Calculated properties

crystal & space group & system & functional & remark & result & experimental value \\
\hline
Co8Al3Si5 & P1 & - & HSE & doubtful: it includes the strain energy of another functional's geometry & heat of formation -0.5 eV per atom & - \\
chalcopyrite-type ZnSiP2 & - & substitutional Fe on the Si site, site fraction 1/8 & r2SCAN+rVV10 & - & substitutional energy 2.0 eV & - \\
Fe4CoGe2 & R-3m & neutral Ge vacancy, 28-atom cell, from the pure elements & SOGGA11 & doubtful: it includes the strain energy of another functional's geometry & formation energy 1.0 eV & - \\
Au & C2/m, no. 12 & (100) surface, 8.9 Å slab & rMS-RPBEl & - & electron work function 5.0 eV & Au (fcc, Fm-3m): work function = 5.29 eV ((100) face, UPS) \\
HfTi4Te10 & P-3m1, no. 164 & neutral Ti vacancy defect (site 1 of 2), calculated in a cell of 45 atoms & HSE06+D3(BJ) & - & D(E) averaged from about 0.4 eV below to about 0.4 eV above EF 0.350 states/eV per atom & - \\
Fe2CoPt2Ni & P4mm, no. 99 & (110) surface, 5.6 Å slab & GGA-PBEsol & - & net magnetization 1.6 μ_B/atom & - \\
In3GaPAs3 & P3m1, no. 156 & (11-20) surface, 4.2 Å slab & HISS & - & electron affinity χ 3.4 eV & - \\
WCoPt & Imm2, no. 44 & neutral W-on-Co antisite, calculated in a cell of 27 atoms & r²SCAN & - & D(E) averaged from about 0.4 eV below to about 0.4 eV above EF 0.795 states/eV per atom & - \\
TaTe4 & C2/c & Ni substituting for Ta, 1 in 6 & OFR2 & - & calculated occupied-unoccupied gap 0.000 eV & - \\
TiNb2Cu12 & I4/m & - & r²SCAN & - & D(E) averaged from about 0.4 eV below to about 0.4 eV above EF 0.543 states/eV per atom; mixing enthalpy with respect to I4/m NbCu4 and I4/m TiCu4 3.935 meV atom⁻¹ & - \\
ScZrPd4Ga2 & P-6m2, no. 187 & neutral Zr self-interstitial, calculated in a cell of 32 atoms & r²SCAN & - & D(E) averaged from about 0.4 eV below to about 0.4 eV above EF 0.489 states/eV per atom & - \\
RbScO2 & I-42d, no. 122 & (110) surface, 8.4 Å slab & GGA-PBEsol & - & electron affinity χ 1.5 eV & - \\
Ca2SnO4 & Pbam & (100) surface, 8.6 Å film & optB88-vdW & doubtful: it includes the strain energy of another functional's geometry & surface energy γ 1.9 J/m^2 & - \\
Bi4Ge3O12 & I-43d & Mg substituting for Ge, 1 in 6 & DD-r2SCANH & - & calculated width of the largest electronic gap close to EF 4.158 eV; calculated occupied-unoccupied gap 1.140 eV; net spin magnetic moment per cell 2 μB; maximum spin magnetic moment on a single atom 0.178 μB & undoped Bi4Ge3O12 (eulytite, I-43d): band gap = 4.1 eV (298 K, approximate) \\
Rb2TlInO4 & P2/m & neutral In vacancy, 32-atom cell & r²SCAN & - & net spin magnetic moment per cell 3 μB; maximum spin magnetic moment on a single atom 0.260 μB & - \\
UBiTe & P4/nmm & (100) surface, 8.7 Å film & SevenNet-0 (machine-learned potential) & - & surface energy γ 0.4 J/m^2 & - \\